Q: What does SevenNet-l3i5 (machine-learned potential) give for the niobium phosphide NbP [No. 109]?
A: The elastic constant C44 is 100.1 GPa, the Poisson's ratio (Hill average) is 0.278, the longitudinal speed of sound in a polycrystal is 7.162 km/s, the transverse speed of sound in a polycrystal is 3.970 km/s and the elastic Debye temperature is 521.2 K.
When it is measured, the C44 is 109 GPa (tetragonal non-centrosymmetric, single crystal, 77 K, ultrasound pulse-echo).

Q: What does MACE-MPA-0 (machine-learned potential) give for the yttrium aluminum telluride Y3AlTe6 [No. 148]?
A: The elastic constant C44 is 17.57 GPa, the Poisson's ratio (Hill average) is 0.273, the longitudinal speed of sound in a polycrystal is 3.295 km/s, the transverse speed of sound in a polycrystal is 1.842 km/s and the elastic Debye temperature is 189.8 K.

Task: estimate the MACE-MPA-0 (machine-learned potential) result for intermetallic Nb6CoRh [No. 115].
Answer: elastic constant C44 58.69 GPa, Poisson's ratio (Hill average) 0.330, longitudinal speed of sound in a polycrystal 5.771 km/s, transverse speed of sound in a polycrystal 2.904 km/s and elastic Debye temperature 378.8 K

Task: estimate the PET-OMat-S+D3(BJ) (machine-learned potential) result for As4STe2 [No. 166] (remark: doubtful: it relaxed to a cell whose proportions differ from the given one's by over 8%).
Answer: elastic constant C44 51.44 GPa and Poisson's ratio (Hill average) 0.247

Task: estimate the PET-OMat-S (machine-learned potential) result for Ag3NbS3Se [No. 160].
Answer: elastic constant C44 16.55 GPa, Poisson's ratio (Hill average) 0.284, longitudinal speed of sound in a polycrystal 3.038 km/s, transverse speed of sound in a polycrystal 1.669 km/s and elastic Debye temperature 181.2 K

Task: estimate the PET-OMAD-S (machine-learned potential) result for HLiSeZn [No. 166].
Answer: elastic constant C44 18.71 GPa, Poisson's ratio (Hill average) 0.273, longitudinal speed of sound in a polycrystal 3.871 km/s, transverse speed of sound in a polycrystal 2.164 km/s and elastic Debye temperature 286.7 K

Q: What does SevenNet-0 (machine-learned potential) give for intermetallic TiNi2Au [No. 123]?
A: The elastic constant C44 is 44.91 GPa, the Poisson's ratio (Hill average) is 0.368, the longitudinal speed of sound in a polycrystal is 4.355 km/s, the transverse speed of sound in a polycrystal is 1.990 km/s and the elastic Debye temperature is 280.1 K.

Q: What does PET-OMat-S+D3(BJ) (machine-learned potential) give for Ti3Pt2NiGe3 [P3m1]?
A: The elastic constant C44 is 62.11 GPa, the Poisson's ratio (Hill average) is 0.316, the longitudinal speed of sound in a polycrystal is 5.215 km/s, the transverse speed of sound in a polycrystal is 2.706 km/s and the elastic Debye temperature is 354.4 K.

Task: estimate the PET-OMat-S (machine-learned potential) result for Al4CdP4Te [No. 160].
Answer: elastic constant C44 23.86 GPa, Poisson's ratio (Hill average) 0.295, longitudinal speed of sound in a polycrystal 5.758 km/s, transverse speed of sound in a polycrystal 3.107 km/s and elastic Debye temperature 362.2 K

Task: estimate the MACE-MPA-0+D3(BJ) (machine-learned potential) result for the cadmium aluminum tin oxide CdAl2SnO6 [No. 164].
Answer: elastic constant C44 65.50 GPa and Poisson's ratio (Hill average) 0.315

Task: estimate the MACE-MPA-0 (machine-learned potential) result for CdCuTiSe4 [I-4] (remark: doubtful: it relaxed to a cell whose proportions differ from the given one's by over 8%).
Answer: elastic constant C44 9.89 GPa, Poisson's ratio (Hill average) 0.290, longitudinal speed of sound in a polycrystal 2.409 km/s, transverse speed of sound in a polycrystal 1.310 km/s and elastic Debye temperature 145.5 K

Task: estimate the PET-OMat-S (machine-learned potential) result for the magnesium tantalum boride MgTa2B6 [No. 191].
Answer: elastic constant C44 206.8 GPa, Poisson's ratio (Hill average) 0.179, longitudinal speed of sound in a polycrystal 7.524 km/s, transverse speed of sound in a polycrystal 4.705 km/s and elastic Debye temperature 736.8 K

Q: What does PET-OMat-S (machine-learned potential) give for the scandium manganese silver carbide Sc2MnAgC [No. 123] (remark: not the ground state)?
A: The elastic constant C44 is 51.75 GPa, the Poisson's ratio (Hill average) is 0.224, the longitudinal speed of sound in a polycrystal is 5.742 km/s, the transverse speed of sound in a polycrystal is 3.425 km/s and the elastic Debye temperature is 449.5 K.

Q: What does SevenNet-0 (machine-learned potential) give for intermetallic Hf4MoGa [No. 124]?
A: The elastic constant C44 is 16.55 GPa, the Poisson's ratio (Hill average) is 0.430, the longitudinal speed of sound in a polycrystal is 3.317 km/s, the transverse speed of sound in a polycrystal is 1.163 km/s and the elastic Debye temperature is 143.4 K.

Q: What does PBEsol give for AsCuN2 [No. 122]?
A: The elastic constant C44 is 86.09 GPa, the Poisson's ratio (Hill average) is 0.321, the longitudinal speed of sound in a polycrystal is 6.455 km/s, the transverse speed of sound in a polycrystal is 3.314 km/s and the elastic Debye temperature is 495.3 K.

Task: estimate the PET-OMat-S (machine-learned potential) result for intermetallic Ta2Co2Al [No. 127].
Answer: elastic constant C44 108.6 GPa, Poisson's ratio (Hill average) 0.319, longitudinal speed of sound in a polycrystal 5.045 km/s, transverse speed of sound in a polycrystal 2.604 km/s and elastic Debye temperature 355.6 K

Q: What does PET-OMat-S (machine-learned potential) give for TiNi6Pb [P4/mmm] (on the lattice of TiNi6Ge)?
A: The elastic constant C44 is 118.0 GPa, the Poisson's ratio (Hill average) is 0.332, the longitudinal speed of sound in a polycrystal is 5.946 km/s, the transverse speed of sound in a polycrystal is 2.983 km/s and the elastic Debye temperature is 441.2 K.

Task: estimate the MACE-MPA-0 (machine-learned potential) result for AsGdMgO [No. 129].
Answer: elastic constant C44 14.74 GPa, Poisson's ratio (Hill average) 0.327, longitudinal speed of sound in a polycrystal 4.287 km/s, transverse speed of sound in a polycrystal 2.173 km/s and elastic Debye temperature 272.4 K

Task: estimate the PET-OMAD-S (machine-learned potential) result for Ti5W4 [I4/mmm].
Answer: elastic constant C44 33.36 GPa, Poisson's ratio (Hill average) 0.392, longitudinal speed of sound in a polycrystal 4.230 km/s, transverse speed of sound in a polycrystal 1.783 km/s and elastic Debye temperature 238.6 K

Q: What does MACE-MPA-0 (machine-learned potential) give for the lutetium indium oxide LuInO3 [No. 161]?
A: The elastic constant C44 is 69.36 GPa, the Poisson's ratio (Hill average) is 0.313, the longitudinal speed of sound in a polycrystal is 5.499 km/s, the transverse speed of sound in a polycrystal is 2.869 km/s and the elastic Debye temperature is 401.8 K.

Task: estimate the SevenNet-l3i5 (machine-learned potential) result for IrCo4NiGa2 [R-3m].
Answer: elastic constant C44 38.23 GPa, Poisson's ratio (Hill average) 0.418, longitudinal speed of sound in a polycrystal 4.884 km/s, transverse speed of sound in a polycrystal 1.829 km/s and elastic Debye temperature 269.9 K

Task: estimate the PBEsol result for intermetallic Fe2Co5Ni [No. 139].
Answer: elastic constant C44 160.8 GPa, Poisson's ratio (Hill average) 0.303, longitudinal speed of sound in a polycrystal 6.374 km/s, transverse speed of sound in a polycrystal 3.390 km/s and elastic Debye temperature 513.3 K

Q: What does PET-OMat-S (machine-learned potential) give for intermetallic Eu6Pt2Au [No. 162]?
A: The elastic constant C44 is 17.85 GPa, the Poisson's ratio (Hill average) is 0.302, the longitudinal speed of sound in a polycrystal is 2.501 km/s, the transverse speed of sound in a polycrystal is 1.332 km/s and the elastic Debye temperature is 134.5 K.

Task: estimate the PBEsol result for Cd5MgS5Te [P3m1].
Answer: elastic constant C44 13.73 GPa, Poisson's ratio (Hill average) 0.372, longitudinal speed of sound in a polycrystal 4.051 km/s, transverse speed of sound in a polycrystal 1.831 km/s and elastic Debye temperature 207.9 K

Task: estimate the MACE-MPA-0 (machine-learned potential) result for the sodium hafnium tantalum oxide Na2HfTaO6 [No. 123].
Answer: elastic constant C44 49.94 GPa, Poisson's ratio (Hill average) 0.299, longitudinal speed of sound in a polycrystal 6.384 km/s, transverse speed of sound in a polycrystal 3.416 km/s and elastic Debye temperature 478.6 K

Q: What does MACE-MPA-0 (machine-learned potential) give for the hafnium tantalum silicide HfTa2Si2 [No. 127]?
A: The elastic constant C44 is 148.1 GPa, the Poisson's ratio (Hill average) is 0.240, the longitudinal speed of sound in a polycrystal is 5.252 km/s, the transverse speed of sound in a polycrystal is 3.071 km/s and the elastic Debye temperature is 400.9 K.

Q: What does PBEsol give for intermetallic TiPdPb [No. 216]?
A: The elastic constant C44 is 47.91 GPa, the Poisson's ratio (Hill average) is 0.346, the longitudinal speed of sound in a polycrystal is 4.212 km/s, the transverse speed of sound in a polycrystal is 2.043 km/s and the elastic Debye temperature is 251.3 K.

Task: estimate the PBEsol result for 2H-GaSb.
Answer: elastic constant C44 24.24 GPa, Poisson's ratio (Hill average) 0.253, Vickers hardness (empirical estimate) 4.540 GPa, longitudinal speed of sound in a polycrystal 4.039 km/s, transverse speed of sound in a polycrystal 2.322 km/s and elastic Debye temperature 251.3 K
In experiments on GaSb (F-43m), the Knoop hardness is 450 kgf/mm² (25 g load, orientation-dependent), the longitudinal speed of sound is 4.3 km/s, the transverse speed of sound is 2.52 km/s and the Debye temperature is 265 K (bulk value). In experiments on GaSb (sphalerite, F-43m), the Poisson's ratio is 0.3.

Q: What does CHGNet 0.3.0 (machine-learned potential) give for BaFeCoP2O8 [R3]?
A: The elastic constant C44 is 18.56 GPa, the Poisson's ratio (Hill average) is 0.316, the longitudinal speed of sound in a polycrystal is 4.310 km/s, the transverse speed of sound in a polycrystal is 2.237 km/s and the elastic Debye temperature is 318.5 K.

Task: estimate the SevenNet-l3i5 (machine-learned potential) result for GaHgSbSe [No. 160].
Answer: elastic constant C44 14.04 GPa, Poisson's ratio (Hill average) 0.303, longitudinal speed of sound in a polycrystal 2.898 km/s, transverse speed of sound in a polycrystal 1.540 km/s and elastic Debye temperature 164.4 K

Task: estimate the SevenNet-0 (machine-learned potential) result for NO2Zr6 [No. 162].
Answer: elastic constant C44 44.66 GPa, Poisson's ratio (Hill average) 0.363, longitudinal speed of sound in a polycrystal 6.160 km/s, transverse speed of sound in a polycrystal 2.860 km/s and elastic Debye temperature 382.5 K

Q: What does MACE-MPA-0 (machine-learned potential) give for intermetallic TiCr2Co9 [No. 123]?
A: The elastic constant C44 is 142.5 GPa, the Poisson's ratio (Hill average) is 0.265, the longitudinal speed of sound in a polycrystal is 6.314 km/s, the transverse speed of sound in a polycrystal is 3.573 km/s and the elastic Debye temperature is 529.1 K.